Calculated properties

1. Y2ZrO5 (P-1): r²SCAN mean atomic volume 13.6 A^3/atom
2. BaCaMgN$_2$ (P3m1): GGA-PBEsol mean atomic volume 17.7 A^3/atom
3. BiAsO$_3$ (P4$_1$): r²SCAN mean atomic volume 14.7 A^3/atom
4. antiperovskite Ce$_3$AlN: r²SCAN mean atomic volume 23.7 A^3/atom
5. La$_3$YI$_2$O$_{12}$Cl$_2$ (P2): r²SCAN mean atomic volume 15.9 A^3/atom
6. Mg$_9$Se$_8$I$_2$ (P-4m2): r2SCAN+rVV10 mean atomic volume 28.1 A^3/atom
7. CaPdGe (Pnma): r²SCAN mean atomic volume 19.8 A^3/atom
8. K$_3$Sn$_3$BiAs$_2$ (Cmc2$_1$): r²SCAN mean atomic volume 33.9 A^3/atom
9. Th$_3$PbC (Pm-3m): GGA-PBEsol mean atomic volume 25.5 A^3/atom
10. ScHfC2 (R-3m): r²SCAN mean atomic volume 12.6 A^3/atom
11. Ag3O (P-31m): r2SCAN+rVV10 mean atomic volume 15.0 A^3/atom [measured: volume 15.16 Å³/atom (diffraction)]
12. SrPb$_2$P$_2$ (R-3m): r²SCAN mean atomic volume 29.2 A^3/atom
13. CsCuCdS$_2$ (Cm): r²SCAN mean atomic volume 25.5 A^3/atom
14. Li$_3$YBi$_2$Se$_2$S$_4$ (C2/m): r2SCAN+D4 mean atomic volume 21.8 A^3/atom
15. ordered In$_{0.5}$Ga$_{0.5}$N (P3m1): HSE mean atomic volume 13.4 A^3/atom
16. cubic perovskite thallium manganese fluoride: r²SCAN mean atomic volume 15.1 A^3/atom
17. niobium(V) oxide (Pbam): r²SCAN mean atomic volume 12.3 A^3/atom [measured: Nb2O5 (C2/c): volume 11.91 Å³/atom (diffraction)]
18. Hf$_3$Ti$_2$Ga$_3$H (P6$_3$/mcm): r²SCAN mean atomic volume 16.1 A^3/atom
19. Sr$_6$CaH$_{12}$Br$_2$ (P-6): GGA-PBEsol mean atomic volume 15.6 A^3/atom
20. KF$_2$ (C2/m): r2SCAN+rVV10 mean atomic volume 15.6 A^3/atom
21. ordered In$_{0.5}$Ga$_{0.5}$S (Cm): r2SCAN+rVV10 mean atomic volume 23.9 A^3/atom
22. NaCe$_2$N$_3$ (Immm): r²SCAN mean atomic volume 15.6 A^3/atom
23. InF$_3$·3H$_2$O (Pc): r2SCAN+rVV10 mean atomic volume 9.8 A^3/atom
24. Zr$_6$FeBi$_2$ (P-62m): r²SCAN mean atomic volume 22.3 A^3/atom
25. silver bromide (P4/nmm): vdW-DF-cx mean atomic volume 25.4 A^3/atom [measured: AgBr (Fm-3m): volume 24.07 Å³/atom (diffraction)]
26. ThPaPt4 (I4mm): r²SCAN mean atomic volume 20.4 A^3/atom
27. D0a NbNi$_3$: r²SCAN mean atomic volume 12.0 A^3/atom [measured: volume 12.32 Å³/atom (diffraction)]
28. NaVWO$_6$ (Ima2): r²SCAN mean atomic volume 14.3 A^3/atom
29. LiV$_2$ReO$_9$ (P2): r²SCAN mean atomic volume 14.4 A^3/atom
30. KNaLi$_{12}$S$_7$ (P-6): r2SCAN+rVV10 mean atomic volume 15.6 A^3/atom
31. TlSr$_2$SbO$_6$ (R3): HSE mean atomic volume 15.0 A^3/atom
32. thorium diboride (P6/mmm): r²SCAN mean atomic volume 13.6 A^3/atom